{"formula": "MnRh", "sg": "Pm-3m", "xc": "DFT-HSE06", "remark": "without LO-TO splitting", "highest-frequency Γ mode without LO–TO splitting [1/cm]": 218}
{"formula": "PbSi4O9", "sg": "C2, No. 5", "xc": "DFT-PBEsol", "remark": "without LO-TO splitting", "highest-frequency Γ mode without LO–TO splitting [1/cm]": 1034}
{"formula": "VTi2Si2", "sg": "P4/mbm, No. 127", "case": "+1% uniaxial strain along [110], other dimensions held", "xc": "DFT-r2SCAN", "remark": "without LO-TO splitting", "highest-frequency Γ mode without LO–TO splitting [1/cm]": 487}
{"formula": "Ta4WC2N3", "sg": "P3m1", "xc": "DFT-PBEsol", "remark": "without LO-TO splitting", "highest-frequency Γ mode without LO–TO splitting [1/cm]": 719}
{"formula": "VAs4", "sg": "C2/c, No. 15", "xc": "DFT-PBEsol", "remark": "without LO-TO splitting", "highest-frequency Γ mode without LO–TO splitting [1/cm]": 324}
{"formula": "BiAlCl6", "sg": "P312, No. 149", "xc": "r2SCAN+D3(BJ)", "remark": "without LO-TO splitting", "highest-frequency Γ mode without LO–TO splitting [1/cm]": 349}
{"formula": "SnSrBa", "sg": "F-43m, No. 216", "xc": "DFT-PBEsol", "remark": "without LO-TO splitting", "highest-frequency Γ mode without LO–TO splitting [1/cm]": 98}
{"formula": "orthorhombic Sb2Se3", "xc": "SevenNet-0+D3(BJ) (machine-learned potential)", "remark": "without LO-TO splitting", "highest-frequency Γ mode without LO–TO splitting [1/cm]": 193, "experiment": "highest zone-centre phonon = 213 cm⁻¹ (at 300 K, by Raman spectroscopy, on a single crystal)"}
{"formula": "Li2RbBN2", "sg": "I4/mmm, No. 139", "xc": "DFT-PBEsol", "remark": "without LO-TO splitting", "highest-frequency Γ mode without LO–TO splitting [1/cm]": 1664}
{"formula": "LaPt5Al2", "sg": "I4/mmm", "xc": "DFT-r2SCAN", "remark": "without LO-TO splitting", "highest-frequency Γ mode without LO–TO splitting [1/cm]": 341}
{"formula": "BiAlNaH", "sg": "P63mc, No. 186", "xc": "vdW-DF-cx", "remark": "without LO-TO splitting", "highest-frequency Γ mode without LO–TO splitting [1/cm]": 1594}
{"formula": "TiTaW2Si2", "sg": "Fmm2", "xc": "MACE-MPA-0 (machine-learned potential)", "remark": "without LO-TO splitting", "highest-frequency Γ mode without LO–TO splitting [1/cm]": 370}
{"formula": "NiMo3", "sg": "Pm-3n, No. 223", "xc": "DFT-PBEsol", "remark": "without LO-TO splitting", "highest-frequency Γ mode without LO–TO splitting [1/cm]": 300}
{"formula": "Na3HF2", "sg": "Immm, No. 71", "case": "+1.6% uniaxial strain along [001], other dimensions held", "xc": "DFT-r2SCAN", "remark": "without LO-TO splitting", "highest-frequency Γ mode without LO–TO splitting [1/cm]": 841}
{"formula": "RuAsTe", "sg": "P21/c", "case": "+5.4% shear strain between [100] and [010]", "xc": "DFT-HSE06", "remark": "without LO-TO splitting", "highest-frequency Γ mode without LO–TO splitting [1/cm]": 323}
{"formula": "SnPbSi", "sg": "P3m1", "xc": "DFT-PBEsol", "remark": "without LO-TO splitting", "highest-frequency Γ mode without LO–TO splitting [1/cm]": 416}